Simulation summary

o-HfO2 in Pca2_1, orthorhombic, (001) in-plane biaxial strain of +1% by PET-MAD-S 1.6 (machine-learned potential) → V/N 11.3 Å³ per atom; vs experimental value: unstrained HfO2 (P21/c): volume = 11.53 Å³/atom (diffraction)
InAlPAs in Pmm2, orthorhombic by GGA-PBEsol → V/N 24.0 Å³ per atom
TaMo3S8 (tantalum molybdenum sulfide) in Imm2, orthorhombic by PBE+D3(BJ) → V/N 17.6 Å³ per atom
omeiite (OsAs2) in Pnnm by GGA-PBEsol → V/N 16.9 Å³ per atom; vs experimental value: volume = 16.82 Å³/atom (diffraction)